Simulation summary

* AuNO2F6 [P2/m], at 1 GPa: r2SCAN+D3(BJ) lattice parameter a 4.688 angstrom, unit-cell parameter b 5.482 angstrom, c 4.809 angstrom, density ρ 4.801 g/cc, ⟨d<sub>NN</sub>⟩ 1.669 angstrom, smallest first-neighbour distance of gold 1.905 angstrom
* ordered In<sub>0.5</sub>Al<sub>0.5</sub>Sb [R3m, No. 160], (0001) plane strained biaxially by -0.75%: DFT-PBEsol strain energy per atom 1.335 meV atom⁻¹, average in-plane stress (tensile positive) -0.776 GPa
* IrLiO<sub>2</sub> [P-3m1, No. 164]: SevenNet-l3i5 (machine-learned potential) lowest optical phonon frequency at Γ (imaginary shown as negative) -90.80 cm⁻¹
* Sc2O2S [P-3m1], -1.5% uniaxial strain along [0001]: DFT (r2SCAN) lattice parameter a 3.556 angstrom, c 6.174 angstrom, density ρ 3.782 g/cc, ⟨d<sub>NN</sub>⟩ 2.235 angstrom, smallest first-neighbour distance of scandium 2.118 angstrom, distance from scandium to the furthest atom in its first coordination sphere 2.126 angstrom
* ScNbO4 [P21/c]: hybrid DFT (HSE06) theoretical band-gap energy 3.5 eV [expt.: ScNbO4 (monoclinic wolframite-type, P2/c): band gap 4.8 eV (powder, UV-vis diffuse reflectance)]
* Ge<sub>3</sub>PbSi<sub>3</sub>Sn [Pm, No. 6]: PBEsol0 theoretical band-gap energy 1.0 eV
* As<sub>4</sub>Cd<sub>2</sub>SiSn [I-4, No. 82]: DFT-PBEsol isotropic shear modulus μ (Hill approximation) 27.17 GPa, E<sub>Hill</sub> 70.84 GPa, max. Γ phonon freq. (computed cell) 368.0 cm⁻¹, Hill-averaged Poisson ratio 0.304, longitudinal acoustic velocity (polycrystalline average) 4.228 km/s, transverse elastic wave velocity in the polycrystal 2.244 km/s
* high-pressure orthorhombic FeP<sub>4</sub>: OFR2 theoretical minimum direct band gap 1.215 eV [expt.: FeP4 (monoclinic, P21/c): band gap 0.32 eV (300 K, thermal gap, twice the resistivity activation energy, resistivity vs temperature)]
* SnAs2Te4 [R-3m]: optB88-vdW lowest optical phonon frequency at Γ (imaginary shown as negative) -42.27 cm⁻¹
* CuMoNb [P4/nmm, No. 129]: DFT (r2SCAN) N(E) within ~0.2 eV of E<sub>F</sub> 0.753 states/eV per atom
* CoGa<sub>2</sub>Nb [P4/mmm, No. 123], -2% uniaxial strain parallel to [100]: DFT-PBEsol (remark: without LO-TO splitting) highest-frequency Γ mode without LO–TO splitting 257 cm⁻¹
* InGa2Al2N5 [R3m]: PET-OMat-S (machine-learned potential) incompressibility 162 GPa
* Cu<sub>2</sub>GaInS<sub>3</sub>Se [Cm, No. 8]: PET-OMat-S (machine-learned potential) isotropic shear modulus μ (Hill approximation) 28.24 GPa, E<sub>Hill</sub> 74.21 GPa, max. Γ phonon freq. (computed cell) 324.8 cm⁻¹, ΔE<sub>mix</sub> vs. I-42m Cu<sub>2</sub>InGaS<sub>4</sub> and I-42m Cu<sub>2</sub>InGaSe<sub>4</sub> 3.791 meV atom⁻¹, Hill-averaged Poisson ratio 0.314, longitudinal acoustic velocity (polycrystalline average) 4.671 km/s
* Ag<sub>2</sub>CaSe<sub>4</sub>Sn [I-42m, No. 121]: DFT (r2SCAN) volume 29 Å^3/atom
* CoNi<sub>4</sub>Zr [F-43m, No. 216], external pressure of 2.5 GPa: DFT (r2SCAN) theoretical band-gap energy 0.0 eV
* SrTe<sub>4</sub>Y<sub>2</sub> [P2/m, No. 10]: evGW0@r2SCAN theoretical band-gap energy 1.9 eV